Computed values

AgCuCdSnSeS3 (P1)
functional: DFT (PBEsol)
lowest zone-center optical phonon frequency (negative if imaginary): 44.22 1/cm

NaNbS$_2$ (P6$_3$/mmc)
functional: GLLB-SC
calculated minimum vertical band gap: 1.886 eV

Rb2CdF4 (I4/mmm), -0.8% biaxial strain in the (001) plane
functional: r2SCAN meta-GGA
lowest zone-center optical phonon frequency (negative if imaginary): 60.47 1/cm
mean high-frequency relative permittivity: 2.164
isotropically averaged refractive index n(λ → ∞): 1.471
Δn (n$_e$ − n$_o$): -0.003

CaSb2SnO6 (R3)
functional: r2SCAN meta-GGA
remark: doubtful
lowest zone-center optical phonon frequency (negative if imaginary): 35.97 1/cm
mean high-frequency relative permittivity: 3.765
isotropically averaged refractive index n(λ → ∞): 1.940
Δn (n$_e$ − n$_o$): -0.059

BC8 silicon
functional: GFN1-xTB (tight binding)
cell volume per atom: 20.2 Å^3/atom
measured: volume = 18.26 Å³/atom (diffraction)

BiSeO (I4/mmm)
functional: r2SCAN meta-GGA
lowest zone-center optical phonon frequency (negative if imaginary): 48.75 1/cm

Ba$_3$AlO$_5$ (I4/mcm)
functional: SCAN
calculated E$_{gap}$: 0.00 eV

CoGaGe (F$\bar{4}$3m)
functional: DFT (PBEsol)
ρ(300 K): 19.7 μΩ cm

Pd$_3$Mg (R$\bar{3}$m)
functional: PBEsol+DMFT
largest paramagnetic-state d-shell local moment at long times: 0.049 Bohr magnetons
highest instantaneous on-site magnetic moment of the d electrons: 0.534 Bohr magnetons
quasiparticle mass enhancement: 1.067

GaAl3As3Sb (P3m1), -1.2% biaxial strain in the (0001) plane
functional: HSE06 hybrid DFT
lowest zone-center optical phonon frequency (negative if imaginary): 46.92 1/cm

HfPtSe$_2$Te$_2$ (Pm)
functional: rVV10
lowest zone-center optical phonon frequency (negative if imaginary): 49.24 1/cm

Ca$_3$Sn$_2$PbSe$_6$ (C2/m)
functional: evGW0@r2SCAN
calculated minimum vertical band gap: 0.213 eV

AuPS$_2$ (Cm)
functional: HSE06+D3
shortest S nearest-neighbour distance: 1.924 Å
longest S bond length in the first coordination shell: 2.103 Å

calcium thioaluminate (CaAl$_2$S$_4$) (R$\bar{3}$m), [1$\bar{1}$00]–[0001] shear strain: +4.5%
functional: PBEsol+D3(BJ)
calculated E$_{gap}$: 1.64 eV
measured: CaAl2S4 (Fddd): optical gap = 4.83 eV (at 13 K, by optical absorption, on a single crystal)

Ba$_2$GaTaO$_6$ (Fm$\bar{3}$m), same cell size and shape as Ba$_2$InTaO$_6$
functional: r2SCAN meta-GGA
remark: without LO-TO splitting
highest phonon wavenumber at q = 0 (without LO–TO splitting): 696 1/cm

Na$_3$HgF$_6$ (R3), at a pressure of 4 GPa
functional: DFT (PBEsol)
lowest zone-center optical phonon frequency (negative if imaginary): 75.51 1/cm

Cr$_3$WSb$_8$ (P422), biaxial ε$_∥$ = -3.6%, (110) plane
functional: HSE06 hybrid DFT
cell volume per atom: 20.9 Å^3/atom

tin sesquioxide (Sn$_2$O$_3$) (C2/m), (001) biaxial strain, ε$_∥$ = +2%, ε$_⊥$ = 0
functional: MACE-MPA-0+D3(BJ) (machine-learned potential)
remark: without LO-TO splitting
highest phonon wavenumber at q = 0 (without LO–TO splitting): 568 1/cm

BaIrRhO$_6$ (P312)
functional: DFT-LDA
N(E) within ~0.2 eV of E$_F$: 0.635 states/eV per atom

In$_2$CS (I$\bar{4}$2d)
functional: DFT (PBEsol)
C$_{13}$: 70.28 GPa
C$_{33}$: 114.5 GPa
C$_{44}$: 53.39 GPa
Poisson's ratio (Voigt–Reuss–Hill average): 0.308
polycrystalline longitudinal elastic wave velocity v$_l$: 4.947 km/s
transverse sound velocity v$_t$ of the polycrystalline aggregate: 2.605 km/s

SrPt$_3$Tl$_2$ (P6/mmm)
functional: r2SCAN meta-GGA
volumetric mass density: 13.78 g/cm^3
mean nearest-neighbour distance: 2.878 Å
cell parameter a: 5.830 Å
lattice parameter c: 4.427 Å
avg. NN distance at the Tl site (6 neighbors): 2.781 Å

TiCoAl$_5$ (P4/mmm)
functional: mBEEF
cell volume per atom: 14.9 Å^3/atom

TiWInC (P6$_3$mc)
functional: DFT (PBEsol)
cell volume per atom: 14.3 Å^3/atom

Ga$_3$P$_2$Sb (Cm)
functional: HSE06 hybrid DFT
cell volume per atom: 23.0 Å^3/atom

TaPd$_2$ (Immm), (001) biaxial strain, ε$_∥$ = +3.6%, ε$_⊥$ = 0
functional: r2SCAN meta-GGA
mean Fermi speed: 4.967 10⁵ m/s
strain energy: 57.90 meV atom⁻¹
half-trace of the in-plane stress tensor (compression negative): 15.14 GPa

Ca$_2$HgZnSe$_4$ (R3m)
functional: DFT-LDA
m$_e$*: 0.12 m_0

Li$_3$Tl (Fm$\bar{3}$m), biaxial ε$_∥$ = +0.5%, (111) plane
functional: HSE06 hybrid DFT
remark: without LO-TO splitting
highest phonon wavenumber at q = 0 (without LO–TO splitting): 344 1/cm

Ta$_2$NbAl$_9$ (Fmmm)
functional: optB88-vdW
N(E) within ~0.4 eV of E$_F$: 0.183 states/eV per atom

Li$_3$PTeSe$_3$ (Cm), (100) biaxial strain, ε$_∥$ = +1.5%, ε$_⊥$ = 0
functional: PET-MAD-S 1.6+D3(BJ) (machine-learned potential)
strain energy: 2.200 meV atom⁻¹
half-trace of the in-plane stress tensor (compression negative): 0.969 GPa

CoNi$_2$Fe$_3$ (C2/m)
functional: r2SCAN meta-GGA
remark: doubtful: it relaxed to a cell whose proportions differ from the given one's by over 8%
total magnetic moment per atom: 2.01 μB/atom

NiSn$_2$ (Fm$\bar{3}$m)
functional: SevenNet-0 (machine-learned potential)
formation enthalpy: -0.20 eV/atom

Ta$_2$Os (P$\bar{3}$m1)
functional: WC
calculated E$_{gap}$: 0.00 eV